Relaxed structures from a DFT study of Rh on Zr's site in Pb2ZrTiO6 (R3m)

They can include metastable forms and reference structures, such as a clean host or a free molecule. Learned potentials proposed many of the starting structures, and made any amorphous part.

A periodic cell (O78Pb26RhTi13Zr12, charge -2, atomic moments summing to 1 μB), relaxed in r2SCAN:
130
Lattice="11.4679 -3.3105 4.7477 8.6009 1.6552 -9.4954 2.867 8.2762 9.4954" pbc="T T T"
O 9.971 2.417 -7.625
Ti 8.581 1.66 -6.243
O 7.168 0.846 -5.306
O 10.036 0.807 -5.326
O 12.914 0.871 -5.277
O 15.803 0.865 -5.311
O 8.654 3.313 -5.318
Pb 11.439 3.314 -4.763
Zr 17.201 -0.003 -3.87
Zr 8.574 4.96 -3.874
Zr 11.447 -0.004 -3.849
O 12.989 -0.852 -2.859
O 15.682 -0.887 -2.871
O 18.731 -0.872 -2.852
O 5.671 1.775 -2.919
O 11.401 1.757 -2.862
O 17.174 1.757 -2.87
O 12.857 4.013 -2.876
O 7.079 4.083 -2.888
O 10.155 4.151 -2.872
Pb 8.513 1.641 -2.351
Pb 14.34 1.692 -2.436
Pb 11.337 6.609 -2.445
Ti 14.315 -1.641 -1.494
Ti 11.454 3.303 -1.495
Ti 17.204 3.328 -1.499
Ti 5.665 3.355 -1.525
O 7.044 2.481 -0.652
O 2.869 0.007 -0.578
O 14.373 -0.01 -0.551
O 12.896 2.445 -0.58
O 4.245 2.532 -0.574
O 15.751 2.507 -0.589
O 18.631 2.485 -0.567
O 11.517 4.983 -0.58
O 17.204 4.975 -0.57
O 10.017 7.431 -0.571
O 12.901 7.48 -0.56
O 8.63 -0.028 -0.525
O 10.066 2.556 -0.5
Pb 11.371 0.046 0.042
Pb 17.142 0.008 -0.038
Pb 5.894 0.12 -0.018
Pb 8.604 4.839 -0.004
Pb 14.343 5.028 -0.04
Rh 8.648 1.686 0.747
Zr 2.896 1.654 0.884
Zr 14.304 1.693 0.874
Zr 11.449 6.629 0.853
O 15.858 0.834 1.833
O 11.583 -1.597 1.909
O 4.448 0.821 1.882
O 7.156 0.807 1.863
O 12.849 0.791 1.918
O 2.807 3.421 1.876
O 8.514 3.426 1.911
O 20.109 3.398 1.863
O 14.308 3.45 1.864
O 9.991 5.677 1.87
O 18.707 5.698 1.864
O 7.287 5.82 1.886
O 13.028 5.834 1.861
O 15.71 5.752 1.876
O 11.475 8.37 1.885
O 10.184 0.638 1.981
Pb 8.598 -1.263 2.228
Pb 6.056 3.097 2.214
Pb 14.231 -1.647 2.315
Pb 11.335 3.249 2.313
Pb 17.195 3.4 2.31
Pb 14.222 8.223 2.304
Pb 8.558 8.26 2.309
Ti 8.602 4.952 3.241
Ti 14.306 4.964 3.248
Ti 5.701 -0.021 3.265
Ti 11.46 0.019 3.285
Ti 20.053 5.025 3.266
O 10.073 -0.869 4.241
O 12.925 -0.859 4.204
O 5.805 1.669 4.169
O 11.503 1.665 4.221
O 17.183 1.691 4.178
O 4.256 4.138 4.245
O 10.027 4.108 4.181
O 7.159 4.18 4.199
O 12.863 4.178 4.16
O 15.748 4.157 4.173
O 18.594 4.166 4.159
O 8.669 6.627 4.173
O 14.341 6.644 4.174
O 20.058 6.586 4.245
Pb 11.472 -3.252 4.716
Pb 14.308 1.635 4.734
Pb 8.567 1.654 4.728
Pb 5.721 6.601 4.726
Pb 11.435 6.636 4.728
Pb 17.198 6.596 4.73
Zr 5.712 3.321 5.611
Zr 11.458 3.329 5.644
Zr 17.202 3.286 5.623
Zr 8.578 8.282 5.626
O 9.958 2.421 6.634
O 7.268 2.456 6.609
O 12.982 2.474 6.629
O 15.66 2.465 6.634
O 5.75 5.049 6.642
O 11.437 5.092 6.628
O 17.175 5.073 6.594
O 4.41 7.392 6.608
O 7.101 7.355 6.615
O 12.814 7.393 6.638
O 10.132 7.475 6.647
Pb 11.513 0.03 7.059
Pb 14.37 4.902 7.075
Pb 8.53 4.984 7.076
Ti 14.378 1.627 8.003
Ti 5.717 6.632 8.007
Ti 11.48 6.62 8.01
O 12.885 0.843 8.908
O 14.346 3.31 8.928
O 7.15 5.762 8.935
O 10.022 5.81 8.93
O 12.909 5.784 8.946
O 15.775 5.769 8.916
O 18.634 5.758 8.89
Pb 11.468 3.301 9.483
Zr 8.618 5.012 10.384
Zr 14.324 4.961 10.387
O 12.829 4.06 11.386
O 8.643 6.746 11.399

A periodic cell (O78Pb26RhTi13Zr12, atomic moments summing to 0.9 μB), relaxed in r2SCAN:
130
Lattice="11.4679 -3.3105 4.7477 8.6009 1.6552 -9.4954 2.867 8.2762 9.4954" pbc="T T T"
O 9.951 2.438 -7.618
Ti 8.615 1.664 -6.246
O 7.167 0.815 -5.335
O 10.026 0.808 -5.317
O 12.913 0.862 -5.27
O 15.789 0.863 -5.334
O 8.62 3.302 -5.316
Pb 11.414 3.317 -4.774
Zr 11.481 -0.018 -3.858
Zr 17.213 0.029 -3.91
Zr 8.581 4.961 -3.859
O 12.995 -0.895 -2.858
O 15.71 -0.883 -2.884
O 18.702 -0.917 -2.884
O 11.411 1.746 -2.868
O 5.717 1.758 -2.87
O 17.174 1.758 -2.863
O 7.071 4.084 -2.857
O 10.118 4.086 -2.875
O 12.823 4.05 -2.881
Pb 8.621 1.618 -2.445
Pb 14.413 1.658 -2.42
Pb 11.402 6.654 -2.434
Ti 14.32 -1.642 -1.488
Ti 5.738 3.332 -1.502
Ti 11.492 3.305 -1.516
Ti 17.214 3.324 -1.512
O 2.849 0.005 -0.57
O 8.634 0.024 -0.556
O 14.382 0.005 -0.566
O 4.283 2.466 -0.59
O 10.032 2.457 -0.554
O 12.904 2.462 -0.577
O 15.771 2.489 -0.566
O 18.65 2.496 -0.576
O 11.47 4.949 -0.571
O 17.205 4.983 -0.573
O 12.9 7.441 -0.572
O 10.057 7.455 -0.577
O 7.148 2.488 -0.537
Pb 17.149 0.022 -0.033
Pb 5.826 0.088 -0.041
Pb 11.371 0.063 -0.03
Pb 8.571 4.871 -0.044
Pb 14.37 4.992 -0.021
Rh 8.607 1.661 0.693
Zr 2.895 1.636 0.898
Zr 14.313 1.674 0.898
Zr 11.428 6.578 0.873
O 7.258 0.784 1.764
O 10.069 0.831 1.805
O 8.689 3.271 1.762
O 5.79 -1.492 1.869
O 11.439 -1.528 1.88
O 4.478 0.846 1.873
O 12.788 0.795 1.879
O 15.834 0.765 1.881
O 2.872 3.41 1.859
O 14.374 3.435 1.88
O 20.09 3.401 1.867
O 7.24 5.637 1.867
O 9.925 5.682 1.869
O 18.703 5.703 1.877
O 13.03 5.826 1.877
O 15.708 5.786 1.867
O 11.502 8.351 1.862
Pb 8.612 -1.327 2.222
Pb 11.182 3.133 2.22
Pb 14.414 -1.675 2.307
Pb 5.821 3.255 2.287
Pb 17.205 3.402 2.315
Pb 14.212 8.127 2.28
Pb 8.599 8.447 2.278
Ti 5.667 -0.037 3.28
Ti 11.526 -0.023 3.269
Ti 14.302 4.927 3.26
Ti 8.592 5.037 3.277
Ti 20.072 5.015 3.254
O 10.032 -0.796 4.167
O 12.899 -0.816 4.204
O 5.807 1.657 4.151
O 11.457 1.662 4.169
O 17.174 1.658 4.183
O 4.32 4.13 4.152
O 7.203 4.076 4.152
O 10.02 4.117 4.159
O 18.637 4.134 4.179
O 12.939 4.167 4.239
O 15.795 4.174 4.179
O 8.588 6.602 4.212
O 14.327 6.64 4.17
O 20.061 6.59 4.226
Pb 8.566 1.687 4.659
Pb 14.338 1.656 4.726
Pb 11.499 6.633 4.711
Pb 17.229 6.562 4.717
Pb 5.689 6.652 4.728
Zr 5.721 3.309 5.61
Zr 11.455 3.316 5.6
Zr 17.223 3.294 5.628
Zr 8.607 8.29 5.629
O 9.951 2.43 6.621
O 12.954 2.417 6.625
O 7.256 2.456 6.624
O 15.654 2.478 6.61
O 5.774 5.066 6.604
O 11.474 5.078 6.629
O 17.243 5.054 6.621
O 4.361 7.381 6.618
O 7.058 7.448 6.62
O 10.137 7.436 6.627
O 12.805 7.415 6.621
Pb 11.481 0.043 7.057
Pb 8.531 4.942 7.069
Pb 14.353 4.915 7.063
Ti 14.343 1.644 7.99
Ti 5.719 6.626 8.004
Ti 11.468 6.59 7.975
O 12.913 0.805 8.918
O 14.336 3.303 8.925
O 7.161 5.788 8.917
O 10.039 5.818 8.925
O 12.916 5.796 8.916
O 15.804 5.756 8.938
O 18.666 5.815 8.909
Pb 11.462 3.294 9.476
Pb 2.871 8.242 9.467
Zr 8.627 5.015 10.385
Zr 14.31 4.993 10.384
O 12.83 4.057 11.374

A periodic cell (O78Pb26RhTi13Zr12, charge +2, atomic moments summing to 2.7 μB), relaxed in r2SCAN with forces of up to 0.10 eV/Å left:
130
Lattice="11.4679 -3.3105 4.7477 8.6009 1.6552 -9.4954 2.867 8.2762 9.4954" pbc="T T T"
O 10.02 2.343 -7.597
Ti 8.612 1.677 -6.23
O 9.98 0.741 -5.296
O 15.75 0.817 -5.327
O 7.115 0.924 -5.32
O 12.87 0.911 -5.26
O 8.702 3.318 -5.304
Pb 11.412 3.346 -4.767
Zr 17.221 0.051 -3.894
Zr 11.481 -0.003 -3.836
Zr 8.582 4.978 -3.847
O 15.772 -0.963 -2.865
O 18.759 -0.819 -2.883
O 5.624 1.76 -2.853
O 10.164 4.18 -2.866
O 13.049 -0.802 -2.844
O 11.334 1.755 -2.835
O 17.093 1.769 -2.848
O 7.12 4.012 -2.836
O 12.861 3.995 -2.849
Pb 8.618 1.637 -2.459
Pb 14.401 1.674 -2.413
Pb 11.447 6.634 -2.424
Ti 14.319 -1.634 -1.468
Ti 5.718 3.348 -1.499
Ti 11.5 3.315 -1.504
Ti 17.203 3.326 -1.49
O 2.968 0.01 -0.55
O 8.746 0.082 -0.554
O 7.164 2.35 -0.551
O 18.598 2.43 -0.554
O 4.278 2.529 -0.552
O 11.538 4.97 -0.567
O 14.429 0.02 -0.545
O 12.841 2.42 -0.54
O 9.919 2.584 -0.548
O 15.722 2.561 -0.539
O 17.276 4.986 -0.549
O 9.996 7.392 -0.55
O 12.864 7.525 -0.542
Pb 5.774 0.033 -0.069
Pb 11.429 0.008 -0.061
Pb 8.612 4.928 -0.066
Pb 17.185 0.017 -0.033
Pb 14.352 4.973 -0.017
Pb 11.486 9.899 -0.01
Rh 8.606 1.664 0.709
Zr 2.91 1.643 0.928
Zr 14.319 1.66 0.917
Zr 11.431 6.594 0.891
O 7.316 0.754 1.711
O 10.042 1 1.709
O 8.464 3.24 1.71
O 5.74 -1.488 1.882
O 11.307 -1.488 1.865
O 12.778 0.753 1.886
O 15.88 0.847 1.929
O 4.539 0.901 1.878
O 2.793 3.406 1.899
O 14.252 3.43 1.892
O 19.996 3.416 1.896
O 9.982 5.561 1.866
O 7.309 5.723 1.889
O 15.742 5.698 1.906
O 18.743 5.801 1.893
O 13.042 5.873 1.897
O 11.41 8.355 1.893
Pb 14.47 -1.737 2.313
Pb 8.6 -1.582 2.296
Pb 5.794 3.286 2.31
Pb 11.405 3.259 2.309
Pb 17.205 3.4 2.324
Pb 14.198 8.161 2.298
Pb 8.577 8.481 2.29
Ti 5.653 -0.042 3.304
Ti 11.566 -0.048 3.303
Ti 14.326 4.948 3.277
Ti 20.073 4.991 3.259
Ti 8.604 5.066 3.301
O 9.982 -0.722 4.146
O 12.867 -0.897 4.238
O 11.508 1.647 4.175
O 17.285 1.634 4.221
O 5.859 1.667 4.159
O 9.977 4.03 4.151
O 4.273 4.082 4.19
O 15.737 4.082 4.208
O 7.164 4.175 4.177
O 12.851 4.205 4.185
O 18.595 4.21 4.2
O 8.697 6.614 4.236
O 14.386 6.624 4.203
O 20.124 6.637 4.182
Pb 8.589 1.685 4.667
Pb 5.698 6.64 4.747
Pb 11.522 6.643 4.717
Pb 17.23 6.587 4.739
Pb 14.363 1.676 4.753
Zr 5.732 3.309 5.623
Zr 11.452 3.313 5.624
Zr 8.62 8.289 5.64
Zr 17.235 3.297 5.659
O 9.988 2.369 6.641
O 15.718 2.388 6.64
O 7.294 2.536 6.646
O 13.014 2.51 6.631
O 5.669 5.074 6.627
O 12.868 7.327 6.639
O 7.108 7.387 6.64
O 11.37 5.081 6.652
O 17.146 5.058 6.651
O 4.413 7.489 6.654
O 10.194 7.53 6.653
Pb 11.482 0.051 7.073
Pb 8.548 4.929 7.075
Pb 14.36 4.935 7.071
Ti 14.347 1.66 8.018
Ti 5.725 6.62 8.022
Ti 11.466 6.58 7.978
O 12.869 0.901 8.941
O 7.136 5.741 8.943
O 12.867 5.748 8.938
O 18.612 5.755 8.938
O 14.417 3.327 8.951
O 10.012 5.899 8.951
O 15.734 5.878 8.958
Pb 11.467 3.312 9.476
Zr 8.609 5.006 10.397
Zr 14.322 4.992 10.401
O 12.853 4.038 11.394

A periodic cell (O78Pb26RhTi13Zr12, charge +4, atomic moments summing to 1 μB), relaxed in r2SCAN:
130
Lattice="11.4679 -3.3105 4.7477 8.6009 1.6552 -9.4954 2.867 8.2762 9.4954" pbc="T T T"
O 10.064 2.28 -7.597
Ti 8.626 1.667 -6.237
O 9.954 0.688 -5.284
O 15.719 0.748 -5.34
O 7.096 0.972 -5.314
O 12.853 0.956 -5.252
O 8.759 3.305 -5.298
Pb 11.406 3.374 -4.797
Zr 17.229 0.048 -3.891
Zr 11.493 0.004 -3.83
Zr 8.576 4.959 -3.832
O 15.795 -0.999 -2.864
O 18.788 -0.773 -2.875
O 5.526 1.759 -2.873
O 10.21 4.237 -2.872
O 13.075 -0.763 -2.831
O 11.276 1.743 -2.81
O 17.026 1.766 -2.838
O 7.183 3.907 -2.801
O 12.902 3.947 -2.823
Pb 8.637 1.63 -2.497
Pb 14.419 1.643 -2.425
Pb 11.447 6.652 -2.437
Ti 14.334 -1.644 -1.465
Ti 11.536 3.335 -1.53
Ti 17.214 3.31 -1.481
Ti 5.658 3.366 -1.538
O 8.935 0.084 -0.551
O 7.082 2.073 -0.576
O 9.813 2.689 -0.552
O 11.594 4.957 -0.555
O 3.165 -0.02 -0.529
O 14.512 0.012 -0.531
O 12.792 2.364 -0.512
O 18.571 2.371 -0.538
O 4.251 2.595 -0.541
O 15.7 2.623 -0.528
O 9.965 7.329 -0.539
O 12.857 7.573 -0.528
Pb 11.422 0.011 -0.067
Pb 17.197 -0.015 -0.071
Pb 8.632 4.919 -0.071
Pb 5.781 0.039 0.014
Pb 14.371 4.962 -0.024
Pb 11.469 9.874 -0.016
Rh 8.603 1.641 0.661
Zr 2.911 1.65 0.918
Zr 14.309 1.658 0.909
Zr 11.443 6.578 0.894
O 8.252 3.208 1.645
O 7.395 0.588 1.657
O 10.096 1.149 1.694
O 5.619 -1.472 1.859
O 11.218 -1.475 1.862
O 12.823 0.692 1.907
O 15.922 0.924 1.949
O 4.609 0.987 1.868
O 2.721 3.39 1.912
O 14.206 3.42 1.905
O 19.932 3.411 1.898
O 10.013 5.477 1.863
O 15.789 5.643 1.913
O 7.349 5.78 1.911
O 13.067 5.899 1.912
O 18.794 5.871 1.898
O 11.342 8.34 1.9
Pb 14.473 -1.77 2.283
Pb 8.633 -1.609 2.277
Pb 11.426 3.247 2.295
Pb 5.797 3.31 2.308
Pb 17.2 3.415 2.31
Pb 14.228 8.147 2.283
Pb 8.594 8.466 2.284
Ti 11.579 -0.059 3.313
Ti 5.664 -0.039 3.325
Ti 14.329 4.939 3.286
Ti 20.068 4.983 3.269
Ti 8.616 5.063 3.307
O 9.956 -0.672 4.144
O 9.951 3.957 4.143
O 12.842 -0.988 4.235
O 11.585 1.629 4.198
O 5.925 1.659 4.166
O 4.237 4.025 4.209
O 15.716 4.005 4.215
O 7.145 4.222 4.187
O 12.842 4.249 4.214
O 18.57 4.261 4.209
O 8.776 6.6 4.247
O 14.443 6.609 4.216
O 20.205 6.624 4.196
O 17.398 1.584 4.254
Pb 8.61 1.688 4.657
Pb 5.723 6.643 4.732
Pb 17.222 6.574 4.74
Pb 11.556 6.663 4.691
Pb 14.356 1.686 4.751
Zr 5.742 3.305 5.625
Zr 11.459 3.309 5.633
Zr 8.636 8.276 5.647
Zr 17.244 3.287 5.663
O 10.022 2.311 6.643
O 13.045 2.554 6.647
O 5.613 5.076 6.627
O 7.158 7.309 6.638
O 12.911 7.258 6.642
O 15.759 2.316 6.66
O 7.332 2.602 6.663
O 17.085 5.046 6.659
O 11.293 5.077 6.685
O 4.46 7.57 6.682
O 10.252 7.625 6.666
Pb 8.542 4.894 7.041
Pb 11.518 0.047 7.077
Pb 14.378 4.973 7.056
Ti 14.353 1.673 8.025
Ti 5.754 6.584 8.02
Ti 11.477 6.567 7.961
O 7.099 5.63 8.938
O 18.584 5.692 8.941
O 12.85 0.938 8.955
O 8.783 3.337 8.952
O 14.475 3.321 8.973
O 12.826 5.692 8.952
O 15.712 5.933 8.969
O 9.951 6.084 8.98
Pb 11.496 3.274 9.473
Zr 8.62 4.987 10.383
Zr 14.332 4.99 10.404
O 12.905 3.97 11.405

A periodic cell (O78Pb26RhTi13Zr12, charge -5), relaxed in r2SCAN:
130
Lattice="11.4679 -3.3105 4.7477 8.6009 1.6552 -9.4954 2.867 8.2762 9.4954" pbc="T T T"
O 9.779 2.617 -7.661
Ti 8.602 1.644 -6.257
O 10.124 0.918 -5.364
O 12.979 0.566 -5.277
O 7.234 0.715 -5.315
O 8.519 3.298 -5.319
O 15.713 0.716 -5.219
Pb 11.575 3.284 -4.867
Zr 11.503 -0.005 -3.873
Zr 17.216 0.004 -3.875
Zr 8.603 4.933 -3.851
O 5.733 1.729 -2.895
O 11.612 1.769 -2.911
O 7.004 4.156 -2.885
O 12.924 -0.991 -2.823
O 18.621 -0.988 -2.813
O 15.617 -0.801 -2.845
O 17.218 1.718 -2.784
O 10.071 4.036 -2.831
O 12.758 4.257 -2.837
Pb 14.478 1.656 -2.45
Pb 11.439 6.704 -2.44
Pb 8.687 1.656 -2.311
Ti 14.337 -1.646 -1.479
Ti 17.226 3.306 -1.477
Ti 5.694 3.371 -1.54
Ti 11.556 3.367 -1.547
O 8.664 -0.101 -0.697
O 7.165 2.524 -0.706
O 10.147 2.466 -0.647
O 12.963 2.541 -0.563
O 12.932 7.376 -0.588
O 10.097 7.48 -0.551
O 2.759 -0.038 -0.503
O 14.334 -0.013 -0.542
O 4.355 2.331 -0.541
O 15.832 2.395 -0.508
O 18.671 2.518 -0.535
O 11.394 4.947 -0.498
O 17.126 4.942 -0.476
Pb 6.214 0.304 -0.197
Pb 11.067 0.234 -0.075
Pb 8.648 4.426 -0.088
Pb 17.16 0.004 -0.046
Pb 14.411 4.965 0.002
Zr 2.893 1.631 0.905
Zr 14.28 1.64 0.887
Zr 11.463 6.577 0.907
O 6.22 1.302 1.827
O 11.588 8.404 1.839
O 5.843 -1.485 1.867
O 11.453 -1.54 1.927
O 15.778 0.673 1.891
O 10.266 0.908 1.92
Rh 8.211 1.146 1.942
O 2.98 3.401 1.871
O 14.459 3.41 1.859
O 20.141 3.371 1.874
O 18.662 5.629 1.889
O 7.204 5.69 1.93
O 13 5.698 1.891
O 15.739 5.793 1.915
O 12.831 0.845 1.983
O 8.808 3.5 1.951
O 9.962 5.927 2.039
Pb 8.472 -1.424 2.241
Pb 11.197 3.084 2.203
Pb 17.194 3.504 2.247
Pb 5.73 3.589 2.219
Pb 14.446 -1.698 2.324
O 3.916 0.577 2.267
Pb 8.614 8.239 2.306
Pb 14.393 8.315 2.307
Ti 5.726 0.078 3.199
Ti 8.622 4.956 3.233
Ti 11.503 -0.041 3.255
Ti 14.285 4.934 3.27
Ti 20.095 4.96 3.3
O 10.056 -0.854 4.248
O 12.938 -0.792 4.21
O 11.363 1.64 4.243
O 7.215 4.002 4.193
O 12.985 4.037 4.244
O 15.796 4.131 4.17
O 18.654 4.056 4.15
O 4.327 4.174 4.186
O 8.465 6.623 4.23
O 14.229 6.556 4.23
O 17.111 1.589 4.257
O 10.055 4.2 4.263
O 20.025 6.488 4.329
O 5.589 1.515 4.45
Pb 8.556 1.631 4.505
Pb 14.355 1.731 4.713
Pb 11.522 6.546 4.67
Pb 5.724 6.688 4.73
Pb 17.245 6.815 4.661
Zr 11.439 3.247 5.624
Zr 5.765 3.316 5.639
Zr 17.273 3.364 5.59
Zr 8.633 8.237 5.622
O 12.962 2.345 6.634
O 15.657 2.53 6.609
O 11.591 5.045 6.564
O 5.838 5.102 6.607
O 10.07 7.271 6.632
O 4.326 7.351 6.64
O 12.795 7.421 6.571
O 17.282 5.043 6.665
O 7.012 7.535 6.654
O 7.172 2.432 6.779
O 9.959 2.565 6.805
Pb 14.444 4.959 7.045
Pb 11.484 -0.042 7.058
Pb 8.602 4.863 7.065
Ti 11.51 6.519 7.926
Ti 14.325 1.666 8.009
Ti 5.748 6.608 8.022
O 12.929 0.752 8.915
O 14.297 3.282 8.95
O 10.1 5.666 8.909
O 7.185 5.784 8.928
O 12.967 5.777 8.897
O 18.685 5.848 8.929
O 15.84 5.676 8.966
Pb 11.46 3.276 9.506
Zr 8.632 5.045 10.373
Zr 14.31 5.024 10.4
O 12.842 4.026 11.384
Pb 14.34 4.963 14.209

A periodic cell (O78Pb26RhTi13Zr12, charge -4, atomic moments summing to 0.9 μB), relaxed in r2SCAN:
130
Lattice="11.4679 -3.3105 4.7477 8.6009 1.6552 -9.4954 2.867 8.2762 9.4954" pbc="T T T"
O 9.792 2.595 -7.638
Ti 8.609 1.671 -6.236
O 12.979 0.606 -5.281
O 7.226 0.739 -5.311
O 10.114 0.929 -5.34
O 8.517 3.319 -5.311
O 15.757 0.848 -5.237
Pb 11.529 3.357 -4.805
Zr 11.496 0.017 -3.859
Zr 17.211 0.035 -3.854
Zr 8.602 4.972 -3.829
O 15.623 -0.793 -2.867
O 5.763 1.723 -2.872
O 11.649 1.778 -2.892
O 10.102 4.047 -2.863
O 7.028 4.155 -2.866
O 12.778 4.245 -2.85
O 12.931 -0.991 -2.838
O 18.62 -0.996 -2.832
O 17.272 1.722 -2.749
Pb 14.429 1.672 -2.43
Pb 11.47 6.724 -2.432
Pb 8.639 1.666 -2.276
Ti 14.337 -1.638 -1.476
Ti 17.226 3.321 -1.464
Ti 5.703 3.396 -1.534
Ti 11.552 3.385 -1.531
O 7.139 2.54 -0.661
O 10.153 2.476 -0.661
O 8.583 -0.088 -0.635
O 14.33 0.007 -0.562
O 12.943 7.394 -0.571
O 2.775 -0.022 -0.504
O 4.354 2.352 -0.528
O 15.843 2.4 -0.5
O 18.689 2.547 -0.508
O 12.962 2.55 -0.54
O 11.404 4.979 -0.521
O 17.123 4.953 -0.467
O 10.112 7.553 -0.539
Pb 6.052 0.337 -0.238
Pb 11.109 0.257 -0.096
Pb 17.181 0.019 -0.045
Pb 8.642 4.44 -0.022
Pb 14.43 5.01 0.014
Zr 2.87 1.637 0.919
Zr 14.31 1.664 0.895
Zr 11.462 6.592 0.911
O 6.371 1.188 1.811
O 5.913 -1.483 1.901
O 11.414 -1.519 1.932
O 15.8 0.66 1.876
O 10.398 0.989 1.894
Rh 8.369 1.24 1.901
O 2.964 3.411 1.883
O 14.489 3.424 1.884
O 20.167 3.402 1.908
O 7.208 5.608 1.901
O 13.007 5.716 1.897
O 18.68 5.66 1.883
O 15.744 5.825 1.924
O 11.583 8.395 1.866
O 12.915 0.799 2.009
O 8.851 3.413 1.985
O 9.953 5.865 1.994
O 3.99 0.578 2.187
Pb 11.259 3.171 2.233
Pb 14.416 -1.63 2.332
Pb 8.594 -1.456 2.326
Pb 5.739 3.5 2.256
Pb 17.174 3.544 2.269
Pb 8.63 8.291 2.315
Pb 14.348 8.319 2.315
Ti 5.681 0.064 3.236
Ti 11.536 0.006 3.256
Ti 8.626 4.965 3.256
Ti 14.298 4.96 3.288
Ti 20.096 4.981 3.287
O 10.046 -0.815 4.231
O 12.943 -0.8 4.214
O 17.102 1.629 4.233
O 7.227 4.017 4.199
O 18.668 4.115 4.185
O 4.332 4.191 4.2
O 15.818 4.19 4.198
O 8.478 6.625 4.202
O 14.226 6.592 4.236
O 20.025 6.599 4.234
O 11.408 1.655 4.263
O 12.999 4.067 4.256
O 10.071 4.218 4.271
O 5.619 1.577 4.377
Pb 8.571 1.61 4.512
Pb 14.358 1.727 4.74
Pb 11.518 6.579 4.701
Pb 5.709 6.688 4.738
Pb 17.231 6.747 4.69
Zr 5.784 3.324 5.648
Zr 11.447 3.275 5.644
Zr 17.281 3.346 5.61
Zr 8.62 8.256 5.623
O 15.673 2.524 6.626
O 5.825 5.108 6.615
O 11.619 5.07 6.576
O 10.061 7.27 6.627
O 7.016 7.521 6.643
O 12.79 7.475 6.61
O 12.975 2.372 6.654
O 17.308 5.041 6.675
O 4.323 7.361 6.653
O 7.18 2.427 6.79
O 9.972 2.577 6.819
Pb 14.409 4.978 7.045
Pb 11.484 0.006 7.087
Pb 8.607 4.877 7.08
Ti 14.344 1.681 8.021
Ti 5.754 6.637 8.026
Ti 11.492 6.558 7.953
O 12.942 0.769 8.933
O 10.108 5.647 8.903
O 7.195 5.811 8.939
O 12.965 5.806 8.905
O 18.697 5.873 8.924
O 14.313 3.304 8.959
O 15.847 5.702 8.972
Pb 11.462 3.312 9.494
Zr 14.32 5.045 10.397
Zr 8.645 5.083 10.388
O 12.819 4.099 11.377
Pb 14.319 4.953 14.218

A periodic cell (O78Pb26RhTi13Zr12, charge +1, atomic moments summing to 1.9 μB), relaxed in r2SCAN:
130
Lattice="11.4679 -3.3105 4.7477 8.6009 1.6552 -9.4954 2.867 8.2762 9.4954" pbc="T T T"
O 9.98 2.403 -7.638
Ti 8.621 1.658 -6.276
O 7.167 0.828 -5.351
O 10.033 0.79 -5.334
O 12.925 0.798 -5.308
O 8.615 3.294 -5.348
Pb 11.475 3.31 -4.799
Zr 11.49 -0.037 -3.882
Zr 17.23 0.011 -3.925
Zr 8.609 4.954 -3.885
O 13.017 -0.894 -2.886
O 15.737 -0.928 -2.906
O 18.717 -0.95 -2.919
O 5.709 1.737 -2.891
O 11.459 1.725 -2.888
O 17.202 1.735 -2.888
O 7.096 4.042 -2.894
O 12.837 4.048 -2.887
O 10.135 4.066 -2.905
Pb 8.641 1.612 -2.488
Pb 14.382 1.661 -2.454
Pb 11.48 6.599 -2.473
Ti 14.328 -1.667 -1.515
Ti 5.725 3.317 -1.543
Ti 11.502 3.282 -1.536
Ti 17.212 3.285 -1.527
O 2.854 -0.016 -0.584
O 8.594 0 -0.579
O 14.336 -0.016 -0.579
O 4.348 2.433 -0.576
O 7.245 2.43 -0.592
O 15.776 2.447 -0.575
O 10.03 2.472 -0.58
O 12.916 2.462 -0.592
O 18.643 2.464 -0.586
O 11.478 4.952 -0.611
O 17.206 4.952 -0.593
O 12.903 7.429 -0.595
O 10.046 7.459 -0.574
Pb 5.865 -0.003 -0.083
Pb 11.475 -0.021 -0.098
Pb 17.223 0.009 -0.068
Pb 8.625 4.838 -0.084
Pb 14.363 4.944 -0.055
Rh 8.621 1.634 0.668
Zr 11.443 6.564 0.848
Zr 2.935 1.616 0.888
Zr 14.336 1.626 0.876
O 7.151 0.919 1.71
O 9.951 0.869 1.683
O 8.504 3.265 1.709
O 11.406 -1.509 1.832
O 12.73 0.809 1.834
O 14.332 3.394 1.848
O 18.713 5.692 1.84
O 13.026 5.773 1.838
O 4.457 0.756 1.868
O 15.853 0.76 1.904
O 2.851 3.389 1.87
O 20.091 3.388 1.869
O 9.969 5.62 1.852
O 7.29 5.675 1.861
O 15.723 5.711 1.872
O 11.532 8.328 1.852
Pb 6.029 3.114 2.189
Pb 14.485 -1.813 2.272
Pb 8.617 -1.633 2.268
Pb 11.422 3.247 2.269
Pb 17.224 3.381 2.289
Pb 14.198 8.168 2.264
Pb 8.587 8.432 2.259
Ti 14.34 4.923 3.231
Ti 20.085 4.958 3.23
Ti 5.679 -0.074 3.253
Ti 11.578 -0.071 3.261
Ti 8.611 5.022 3.251
O 7.205 -0.804 4.13
O 10.034 -0.804 4.117
O 5.773 1.626 4.145
O 11.432 1.631 4.122
O 7.197 4.087 4.143
O 10.015 4.072 4.118
O 12.884 4.117 4.129
O 20.056 6.628 4.126
O 12.919 -0.835 4.203
O 17.241 1.613 4.181
O 4.266 4.146 4.239
O 15.768 4.1 4.168
O 18.622 4.152 4.164
O 8.622 6.583 4.199
O 14.319 6.594 4.16
Pb 8.629 1.625 4.635
Pb 14.363 1.65 4.729
Pb 17.232 6.548 4.701
Pb 5.702 6.593 4.707
Pb 11.506 6.622 4.692
Zr 5.76 3.281 5.571
Zr 11.459 3.293 5.581
Zr 17.245 3.255 5.625
Zr 8.625 8.261 5.598
O 7.252 2.41 6.617
O 9.944 2.428 6.605
O 12.969 2.417 6.579
O 15.664 2.458 6.613
O 17.212 5.028 6.607
O 5.769 5.055 6.592
O 11.45 5.058 6.595
O 4.373 7.391 6.601
O 10.143 7.424 6.604
O 12.819 7.394 6.607
O 7.056 7.456 6.609
Pb 11.535 0.037 7.038
Pb 8.614 4.88 7.04
Pb 14.37 4.86 7.035
Ti 14.39 1.606 7.986
Ti 5.749 6.578 7.989
Ti 11.48 6.583 7.959
O 12.894 0.817 8.898
O 14.336 3.313 8.904
O 7.164 5.766 8.92
O 10.032 5.778 8.889
O 12.9 5.783 8.897
O 15.771 5.793 8.916
O 18.653 5.786 8.892
Pb 11.487 3.281 9.434
Pb 2.922 8.2 9.438
Zr 8.617 4.968 10.357
Zr 14.325 4.964 10.355
O 12.811 4.085 11.349
O 8.716 6.738 11.348
